Calculated properties

| Compound | Space group | Case | Functional | Remark | Result | expt. |
|---|---|---|---|---|---|---|
| MgPt6Bi | P4/mmm, No. 123 | - | vdW-DF2 | - | DOS within ~0.4 eV of EF 0.541 states/eV per atom | - |
| hcp barium | - | (10-10)-oriented surface, 11.3 Å film | HSE03 | doubtful: it includes the strain energy of another functional's geometry | E_surf 0.3 J/m2 | - |
| PtPdNi6 | Pmm2, No. 25 | - | DFT-r2SCAN | - | net magnetization 0.7 Bohr magnetons per atom | - |
| CrPd4 | I4/m, No. 87 | (001)-oriented surface, 5.8 Å film | DFT-PBEsol | not the ground state | electron work function 4.9 eV | - |
| TiPdCuIn | F-43m, No. 216 | (110)-oriented surface, 4.4 Å film | DFT-PBEsol | - | theoretical E_gap 0.0 eV | - |
| MgCdTe2 | Cm, No. 8 | substitutional Sb on the Cd site (site 1 of 2), 1 in 12 | MACE-MPA-0 (machine-learned potential) | - | ΔE_sub 2.1 eV | - |
| Ti5O | C2/c, No. 15 | neutral Ti vacancy defect (site 2 of 3), 36-atom cell | optB88-vdW | - | DOS within ~0.4 eV of EF 0.966 states/eV per atom | - |
| NiAs-type titanium monoselenide | - | substitutional Ca on the Ti site, 1 in 18 | HSE12s | - | DOS within ~0.4 eV of EF 0.494 states/eV per atom | - |
| nickel perrhenate | P-3m1, No. 164 | neutral Re vacancy defect, 33-atom cell | rVV10 | - | cell spin magnetic moment 7 μB; maximum local spin moment 1.629 μB | - |
| Sb4Se3Te3 | Cm, No. 8 | - | rev-vdW-DF2 | - | V/N 30 A^3/atom | - |
| PtPd3In4 | R3, No. 146 | substitutional Co on the Pd site, 1 in 12 | HSE12s | - | spin polarization P close to the Fermi level -3.29 %; cell spin magnetic moment 1.985 μB; maximum local spin moment 2.007 μB | - |
| platinum dialuminide | - | thin (311)-oriented layer, about 7 Å thick | DFT (LDA) | - | DOS within ~0.2 eV of EF 0.536 states/eV per atom | - |
| Sr5CaHfO8 | Immm, No. 71 | - | DFT-PBEsol | - | B0 96 GPa | - |
| Hf5CN4 | C2/m | (100) surface, 9.2 Å film | DFT-PBEsol | - | electron work function 4.0 eV | - |
| Ta2Pt | I4/mmm, No. 139 | (101)-oriented surface, 13.7 Å film | DFT-r2SCAN | - | electron work function 4.3 eV | - |
| potassium trifluoroargentate(II) | Pnma, No. 62 | (100)-oriented surface, 12.3 Å film | r2SCAN+SOC | - | electron work function 6.3 eV | - |
| MgYPt4Al2 | R-3m | - | PET-OMat-S (machine-learned potential) | - | Hill-averaged shear modulus GH 46.18 GPa; Young's modulus (Voigt–Reuss–Hill average) 123.3 GPa; stiffness matrix element C11 217.4 GPa; stiffness matrix element C12 115.3 GPa; stiffness matrix element C13 91.15 GPa; stiffness matrix element C33 136.2 GPa | - |
| zinc tantalate | Imm2, No. 44 | - | DFT-PBEsol | - | min. optical phonon freq. at Γ (imag. as negative) 88.36 cm⁻¹ | - |
| Ca4SnGeTe6 | C2/m, No. 12 | - | MACE-MPA-0 (machine-learned potential) | - | formation energy -1.2 eV per atom | - |
| ScZrPd4Ga2 | P-6m2, No. 187 | substitutional Pt on the Pd site (next to 3 Ga, 4 Pd, 3 Sc and 1 Zr), 1 in 16 | mBEEF | - | DOS within ~0.4 eV of EF 0.532 states/eV per atom | - |
| TaSeTe | P3m1, No. 156 | - | HISS | - | DOS within ~0.2 eV of EF 0.500 states/eV per atom; avg. Fermi velocity vF 5.839 10⁵ m/s | - |
| TiTaMnIr | - | thin (110)-oriented layer, about 9 Å thick, with Pt for the outermost Ir | DFT-r2SCAN | - | DOS within ~0.2 eV of EF 0.532 states/eV per atom | - |
| Co3PdNi2 | P4/mmm, No. 123 | - | PET-OMat-S (machine-learned potential) | - | V/N 12 A^3/atom | - |
| wurtzite-derived zinc antimony nitride | - | - | PET-OMAD-S (machine-learned potential) | - | V/N 13 A^3/atom | - |
| GdPt2Si2 | P4/nmm | - | DFT-HSE06 | - | DOS within ~0.2 eV of EF 0.375 states/eV per atom; spin polarization P close to the Fermi level 2.57 %; maximum local spin moment 7.130 μB | - |
| Ga11GeSe6S6 | P3, No. 143 | middle pair | rVV10 | - | binding energy Eb of the defect pair (negative for attraction) -0.774 eV | - |
| ZnIn2S2Se2 | P1, No. 1 | - | M06 | - | theoretical widest gap in the density of states around EF 2.654 eV; theoretical highest occupied to lowest unoccupied eigenvalue gap 2.654 eV | - |
| Ti3TaMo8 | Immm | Pb substituting for Mo (next to 9 Mo, 2 Ta and 3 Ti), 1 in 24 | BEEF-vdW | - | DOS within ~0.4 eV of EF 0.773 states/eV per atom | - |
| Ti2Te | I4/mmm | (101) surface, 13.0 Å film | DFT-HSE06 | - | electron work function 2.5 eV | - |
| Y8PSe4S3 | R-3m, No. 166 | neutral S vacancy defect, 32-atom cell | DFT-HSE06 | - | DOS within ~0.4 eV of EF 0.350 states/eV per atom | - |
| ScIrRh6 | Fm-3m, No. 225 | neutral Ir on the Rh site, 32-atom cell, from the pure elements | DFT-r2SCAN | - | ΔEf 0.0 eV | - |
| silver tetrachloroaurate | C2/c, No. 15 | - | HSE06+D3 | - | V/N 26 A^3/atom | volume = 24.88 Å³/atom (diffraction) |